Simulation summary

When Pt3Cd (Pm-3m) is calculated with MACE-MPA-0 (machine-learned potential), the volume is 16.5 Å³/atom.
We ran r²SCAN on GaAlS$_3$ (No. 9) and found that its volume is 21.9 Å³/atom.
When ZrNb$_2$N$_3$ (No. 187) is calculated with BLYP, the volume is 11.6 Å³/atom.
When Ir$_5$Pt$_3$ (No. 123) is calculated with SevenNet-l3i5 (machine-learned potential), the volume is 15.0 Å³/atom.
Measurements on unstrained ScCu2In (Fm-3m) find a volume of 16.09 Å³/atom (diffraction). We ran LDA on L21 ScCu$_2$In (+1% biaxial strain parallel to (001)) and found that its volume is 15.3 Å³/atom.
We ran HSE06 on KGaSi (No. 194) and found that its volume is 27.4 Å³/atom.
We ran r²SCAN on SrCaAuBi (No. 216) and found that its volume is 29.5 Å³/atom.
We ran LDA on CdPbSnSe$_2$Te (No. 44) and found that its volume is 26.5 Å³/atom.
We ran HSE06 on YZnBC (No. 129) and found that its volume is 13.3 Å³/atom.
When LaIrRh (Imma) is calculated with PBEsol, the volume is 18.4 Å³/atom.
We ran HSE03+SOC on NaBiZr2O6 (R3) and found that its volume is 13.7 Å³/atom.
We ran BEEF-vdW on Lu$_4$SnC$_2$Sb (No. 187) and found that its volume is 20.8 Å³/atom.